hcp Ag [P6$_3$/mmc] (started as hcp) was studied in SCC-DFTB (tight binding), where its density of states within about 0.2 eV of the Fermi energy equals 0.354 states/eV per atom, its ⟨v$_F$⟩ equals 11.11 10⁵ m/s and its total energy with respect to the R-3m structure equals 0.84 meV/atom.
Within optB88-vdW, GaP [P6$_3$/mmc] is found to have a calculated VBM–CBM gap of 0.44 eV. When GaP (phase not stated) is measured, the band gap is 2.26 eV (indirect, p-type).
Within PBEsol+D3(BJ), Ga$_2$SrAs$_2$ [P2$_1$/c] is found to have a calculated VBM–CBM gap of 0.94 eV.
rock-salt GaN [Fm-3m] was studied in DFT-LDA, where its cell volume per atom equals 9.3 Å3/atom. As measured, GaN (P63mc) has a volume of 11.52 Å³/atom (diffraction).
Within PBE+D3(BJ), In$_2$SeS [P-6m2] is found to have a lattice parameter along the a axis of 3.945 angstrom, a lattice parameter c of 16.42 angstrom, a density of 5.114 g/cm³ and a nearest-neighbor distance averaged over all atoms of 2.592 angstrom.
Within GFN1-xTB (tight binding), Sn$_2$Ge$_5$Si [P3m1] (-1.6% biaxial strain in the (0001) plane) is found to have an E$_{strained}$ − E$_{unstrained}$ of 4.989 meV/atom and a mean in-plane stress (negative in compression) of -1.897 GPa.
Within MACE-MPA-0 (machine-learned potential), beta-Si$_3$N$_4$ (+2.4% uniaxial strain along [0001]) is found to have an E$_{strained}$ − E$_{unstrained}$ of 8.150 meV/atom and a uniaxial stress σ (positive in tension) of 10.10 GPa.
Within PET-OMat-S (machine-learned potential), PbCuLa [P6$_3$/mmc] is found to have a cell volume per atom of 25.8 Å3/atom.
Within mBJ, CdI2-type HfSe$_2$ is found to have a calculated VBM–CBM gap of 0.91 eV. Measurements on HfSe2 (P-3m1) find a band gap of 1.13 eV (CdI2 type, indirect, optical absorption).
Within mBJ, Si$_3$GeP$_4$SeO [P1] is found to have a conduction-band effective mass of 0.37 m₀.
Within GGA-PBEsol, SnTi$_2$Sr$_3$O$_9$ [P4/mmm] (-2.4% uniaxial strain along [100]) is found to have a conduction-band effective mass of 0.60 m₀.
AlTi$_2$Hf$_2$N$_3$ [P-3m1] was studied in PW91, where its density of states within about 0.4 eV of the Fermi energy equals 0.297 states/eV per atom.
Within PET-OMat-S (machine-learned potential), ZnCdSSe [P3m1] (-2.4% uniaxial strain along [0001]) is found to have a cell volume per atom of 24.6 Å3/atom.
tetragonal InTe [I4/mcm] (-2.25% uniaxial strain along [110], other dimensions held) was studied in PET-OMAD-S (machine-learned potential), where its E$_{strained}$ − E$_{unstrained}$ equals 2.089 meV/atom and its uniaxial stress σ (positive in tension) equals -1.004 GPa.
Within GGA-PBEsol, Ni$_6$FeMn [P4/mmm] (+1% biaxial strain in the (100) plane) is found to have a density of states within about 0.2 eV of the Fermi energy of 0.760 states/eV per atom, a spin polarization near the Fermi level of -35.03 %, a maximum local spin moment of 3.224 μB, an E$_{strained}$ − E$_{unstrained}$ of 1.819 meV/atom and a mean in-plane stress (negative in compression) of 2.622 GPa.
Within RPBE, InScO$_3$ [R32] is found to have a heat of formation of -2.40 eV/atom.
Within GGA-PBEsol, 2H-SiC (started as wurtzite) is found to have a modulus of rigidity (Hill average) of 183.0 GPa, a Young's modulus E in the Hill approximation of 431.4 GPa, an elastic stiffness constant C$_{11}$ of 502.3 GPa, an elastic stiffness constant C$_{12}$ of 112.7 GPa and an elastic stiffness constant C$_{13}$ of 59.70 GPa. In experiments on SiC (phase not stated), the Young's modulus is 440 GPa (ceramic, highly dense). In experiments on SiC (α, P63mc), the shear modulus is 179 GPa.
Within MS2, MoSeO$_4$ [P2/m] is found to have a density of states within about 0.4 eV of the Fermi energy of 0.261 states/eV per atom and a maximum local spin moment of 1.283 μB.
Within SevenNet-l3i5 (machine-learned potential), Al$_4$Ni$_2$PtCo [I4/mmm] is found to have a bulk modulus K of 160 GPa.
Within GGA-PBEsol, ZnCd$_2$MgS$_4$ [P3m1] (+1.6% uniaxial strain along [11-20]) is found to have a directionally averaged hole effective mass (harmonic mean) of 0.501 m₀, an E$_{strained}$ − E$_{unstrained}$ of 0.890 meV/atom and a uniaxial stress σ (positive in tension) of 0.854 GPa.
TiZrPbSrO$_6$ [Pm] was studied in GGA-PBE (remark: doubtful), where its directionally averaged hole effective mass (harmonic mean) equals 1.742 m₀.
Within PET-MAD-S 1.6 (machine-learned potential), In$_2$SbAs [P-4m2] is found to have an elastic stiffness constant C$_{44}$ of 31.28 GPa, a polycrystalline Poisson's ratio ν (Hill average) of 0.295, a Vickers hardness H$_V$ from an empirical formula of 3.529 GPa, a speed of sound (longitudinal, polycrystalline) of 3.787 km s⁻¹, a transverse elastic wave velocity in the polycrystal of 2.041 km s⁻¹ and a Debye temperature from elastic wave velocities of 214.7 K.
Within DFT-LDA, ZnNi [R-3m] is found to have a cell volume per atom of 11.3 Å3/atom. In experiments on ZnNi (Pm-3m), the volume is 12.30 Å³/atom (diffraction).
Sc3SnC [Pm-3m] was studied in PET-OMat-S (machine-learned potential), where its heat of formation equals -0.81 eV/atom.